Computed values

divanadium pentasulfide (space group P2/m, monoclinic), at 1.5 GPa / GGA-PBE / cell volume per atom 22 Å³ per atom
Sr2TiNbO6 (space group P4/mmm, tetragonal), +2.4% uniaxial strain along [001] / GGA-PBEsol / cell volume per atom 13 Å³ per atom
scandium tantalate (space group P-4m2, tetragonal) / CHGNet 0.3.0 (machine-learned potential) / cell volume per atom 11 Å³ per atom
AgCu2In (space group F-43m, cubic), at 6 GPa / WC / cell volume per atom 15 Å³ per atom
In4TeSeS2 (space group P3m1, trigonal) / PET-MAD-S 1.6+D3(BJ) (machine-learned potential) / cell volume per atom 29 Å³ per atom
Sn2BiTaO6 (space group Pmm2) / r2SCAN+rVV10 / cell volume per atom 16 Å³ per atom
CoPdSbAs (space group Pmm2, orthorhombic) / r²SCAN / cell volume per atom 17 Å³ per atom
L12 Pt3Zn / LDA / cell volume per atom 14 Å³ per atom; vs expt.: volume 14.75 Å³/atom (diffraction)